Simulation summary

crystal	symmetry	system	method	calculated band gap [eV]	measured
Sb16Te3	R-3m	+2% (0001) biaxial strain	PBE+D3(BJ)	0.00	-
MnFeSe2	P-4m2	-	r2SCAN+rVV10	0.00	-
SiGe	R3m	+1% biaxial strain in the (0001) plane	GW (G₀W₀@PBE)	0.84	Si0.5Ge0.5 (alloy, amorphous): optical gap = 1.45 eV (film, hydrogenated a-Si,Ge:H, about 50 at.% Ge, glow discharge, Tauc plot)
BN	P-6m2	-	HSE06@PBE	5.68	optical gap = 6.04 eV (deep-UV cryogenic micro-photoluminescence of the exciton)
HgZn5S6	P3m1	-	PBE0	2.60	-
GaCdInO4	R3m	-	DFT (PBEsol)	0.64	-
PX-phase PbTiO3	-	+0.75% (001) biaxial strain	DFT (PBEsol)	2.16	-
TaWCrC	P-3m1	uniaxial strain ε = -2.4% along [0001]	DFT-LDA	0.00	-
Si3CSn2	P3m1	+3% biaxial strain in the (0001) plane	DFT (PBEsol)	0.00	-
LiTaO3	Cmcm	-	HSE06 hybrid DFT	5.30	LiTaO3 (R3c): band gap = 4.53 eV (powder, diffuse reflectance)
Na3AuO	Pm-3m	-	DFT (PBE)	0.99	-
FeCo3PtNi3	P-4m2	-	TPSS	0.00	-